Simulation summary

IrGe (Pnma) by r2SCAN → lattice parameter along the a axis 5.570 angstrom, b 3.595 angstrom, cell length c 6.268 angstrom, density 14.02 g cm⁻³, average nearest-neighbour interatomic distance 2.484 angstrom, minimum nearest-neighbour distance 2.484 angstrom; vs experiment: a = 5.605, b = 3.484, c = 6.296 Å (orthorhombic MnP-type, Pnma setting, single crystal X-ray diffraction, on the paper's own axes)
CuAu-ordered InGaSb₂ by PBE → lattice parameter along the a axis 4.539 angstrom, cell length c 6.443 angstrom
Zr₃VN₄ (P4/mmm, no. 123) by PBE → lattice parameter along the a axis 4.523 angstrom, cell length c 4.526 angstrom
Cu (Fm-3m) by PBE → lattice parameter along the a axis 3.625 angstrom, density 8.860 g cm⁻³, average nearest-neighbour interatomic distance 2.563 angstrom, average distance d_avg from Cu to the 12 nearest atoms 2.563 angstrom; vs experiment: a = 3.607 Å (face-centered cubic, 293 K, printed as angstrom, possibly old kX scale), density 8.9 g/cm³ (fcc, 298 K)
rocksalt HfN, substitutional Bi impurity at the Hf site, 1/16 substitution by PBE → lattice parameter along the a axis 4.576 angstrom, average distance from the dopant site to its 6 nearest neighbors 2.382 angstrom, relative change in volume per atom 2.756 %
Mg2Cd4S5Se (P3m1) by PBE → lattice parameter along the a axis 4.183 angstrom, cell length c 20.34 angstrom
WP2 (P-6m2) by PBEsol → lattice parameter along the a axis 3.311 angstrom, cell length c 5.109 angstrom, density 8.417 g cm⁻³, average nearest-neighbour interatomic distance 2.254 angstrom, avg. NN distance (P) 2.177 angstrom; vs experiment: WP2 (α, C2/m): density 9.3 g/cm³
ZrTi₃N₄ (Cmmm, no. 65), substitutional Bi impurity at the Zr site, 1/4 substitution by PBE → lattice parameter along the a axis 6.205 angstrom, b 8.753 angstrom, cell length c 3.106 angstrom, average distance from the dopant site to its 6 nearest neighbors 2.336 angstrom, relative change in volume per atom 2.788 %
Hf₆TaC₇ (C2/m, no. 12), substitutional B impurity at the C site (site 3 of 4), 7.14% B doping by PBE → lattice parameter along the a axis 10.86 angstrom, b 3.273 angstrom, cell length c 9.823 angstrom, average distance from the dopant site to its 6 nearest neighbors 2.350 angstrom, relative change in volume per atom 0.716 %
PdTa₂S₃Se₃ (Cm, no. 8) by PBE+D3(BJ) → lattice parameter along the a axis 12.00 angstrom, b 3.292 angstrom, cell length c 10.06 angstrom, density 7.391 g cm⁻³, average nearest-neighbour interatomic distance 2.450 angstrom, angle β between the conventional lattice vectors a and c 115.0 degrees
W₃MoSe₈ (Pmm2, no. 25), substitutional Br impurity at the Se site (site 1 of 4), 1/16 substitution by PBE+D3(BJ) → lattice parameter along the a axis 3.273 angstrom, b 12.79 angstrom, cell length c 5.669 angstrom, average distance from the dopant site to its 3 nearest neighbors 2.622 angstrom, relative change in volume per atom -0.365 %
In₂GaAl₂Sb₅ (Imm2, no. 44) by PBE → lattice parameter along the a axis 4.525 angstrom, b 22.61 angstrom, cell length c 6.360 angstrom, density 4.911 g cm⁻³, average nearest-neighbour interatomic distance 2.724 angstrom, minimum nearest-neighbour distance 2.691 angstrom